Pr21Fe8C12Bi7 (Fm-3m): calculated and measured properties

### Volume
| source | value | notes |
|---|---|---|
| r²SCAN | 23.03 Å³/atom | calculated |
| experiment | 22.19 Å³/atom | 293 K, diffraction |